[r2SCAN+rVV10] Cs2PbGeBr6 (Fm-3m, cubic): mh* along the heaviest direction = 0.12 m_0, vertical energy spacing from the valence band edge to the next band below = 2.11 eV, minimum interband spacing to the next-higher band over near-edge electron states = 0.00 eV, smallest energy separation to the next band among states near the valence band maximum = 2.02 eV
[HSE06+D3] Y2CBr2 (P-3m1): ΔHf = -1.54 eV per atom
[r2SCAN meta-GGA] Li2CaPH (P4/mmm, tetragonal): magnetization M = 0.00 μ_B/atom
[DFT (PBE)] MgOsB4 (Cmmm): average volume per atom = 9.6 Å^3/atom
[r2SCAN meta-GGA] Ti2TcH2 (I4/mmm): average volume per atom = 10.2 Å^3/atom
[r2SCAN meta-GGA] Sr2Au (I4/mmm): minimum over directions of the r2SCAN phonon-limited resistivity ρ at room temperature = 16.03 μΩ cm, maximum-to-minimum directional resistivity ratio from the r²SCAN functional = 1.09, r2SCAN electron-phonon resistivity at 77 K in the Ziman approximation = 3.89 μΩ cm, temperature coefficient of the phonon-limited resistivity at room temperature in r2SCAN = 0.34 % per K, Drude momentum relaxation time at room temperature calculated with r²SCAN = 14.8 fs, ħω_p (r²SCAN) = 4.41 eV
[r2SCAN meta-GGA] LiMg2Tl (Fm-3m, cubic): resistivity ρ at 300 K = 29.3 μΩ cm
[r2SCAN meta-GGA] thortveitite-type Cd2As2O7 (C2/m): average effective mass of the heavier carrier = 1.67 m_0, ratio of the larger to the smaller of the average electron and hole effective masses = 5.36
[r2SCAN meta-GGA] YMo6Se8 (R-3, rhombohedral): ΔHf = -0.84 eV per atom
[r2SCAN meta-GGA] NaTl2GaF6 (Fm-3m, cubic): electronic part of the relative permittivity at the r²SCAN level = 2.89
[a learned potential, on a structure that the potential relaxed and DFT didn't] PbO (P2_13, cubic): equilibrium volume V0 from ML force field relaxation only (no DFT relaxation) = 18.63 Å^3/atom, E_f (MLIP energy and geometry, not DFT-relaxed) = -1.091 eV per atom, energy relative to competing phases from a machine-learning potential, on a geometry optimized with the potential but not with DFT = 40 meV per atom; vs measured: PbO (P4/nmm): volume 19.63 Å³/atom (78 K, diffraction); PbO (phase not stated): formation enthalpy -215 kJ/mol (298 K)
[DFT (PBEsol)] Re3As7 (Im-3m, cubic): ΔHf = -0.12 eV per atom; vs measured: formation enthalpy -95.395 kJ/mol (single crystal, 298.15 K)
[r2SCAN meta-GGA] Mg2WRe2O12 (Pbcn, orthorhombic): static relative permittivity = 4.7
[r2SCAN+U] Ca2CoNbO6 (R-3, rhombohedral): density = 4.93 g/cm3, signed distance to the hull of all other phases (positive above) = 31 meV per atom
[the Bethe-Salpeter equation (on r2SCAN's bands)] SrGe2OF4 (I4/mmm, tetragonal): Eb^BSE (lowest singlet exciton) = 0.534 eV, energy of the first bright exciton relative to the lowest singlet exciton = 0.000 meV, total oscillator strength density of the lowest-lying bright exciton = 4.35 per nm³, f_osc (first bright exciton, optimal polarization) = 6.5 per nm³, ΔEST = 644.9 meV
[HSE06 hybrid DFT] xenotime-type ScPO4: ΔHf = -3.06 eV per atom
[HSE06 hybrid DFT] BePdF4 (I-4): calculated band-gap energy = 3.67 eV
[r2SCAN meta-GGA] Ba2HgWO6 (R-3, rhombohedral): calculated band-gap energy = 2.55 eV
[r2SCAN meta-GGA] HfTaB3 (Cmcm, orthorhombic): ΔHf = -0.98 eV per atom
[r2SCAN meta-GGA] NaCaBi (P6_3/mmc, hexagonal), temperature: 300, doping: 20: n-type conductivity mass at room temperature and a doping level of 10²⁰ cm⁻³ = 0.29 m_0, Nv*K* for electrons (n = 10²⁰ cm⁻³, T = 300 K) = 2.0, peak thermoelectric power factor (PF) for electrons along the most favorable axis at room temperature with a constant relaxation time of 10 fs = 2.9 μW/(cm K²), transport effective mass of holes for p = 10²⁰ cm⁻³ at room temperature = 0.27 m_0, Fermi surface complexity factor at room temperature for a hole concentration of 10²⁰ cm⁻³ = 1.1, (S²σ)_max for hole doping along the highest-PF axis (CRTA, τ = 10 fs, T = 300 K) = 9.8 μW/(cm K²)
[r2SCAN, from the optical spectrum] KIrO3 (Pm-3m, cubic): intraband plasma frequency = 4.63 eV
[r2SCAN meta-GGA] Na2PdCuH6 (Fm-3m, cubic): average volume per atom = 8.8 Å^3/atom
[r2SCAN meta-GGA] AgBiS2 (R-3m) (remark: without LO-TO splitting): ω_max(Γ) = 252 cm^-1
[r2SCAN meta-GGA] BaAuSi (P213): average volume per atom = 26.5 Å^3/atom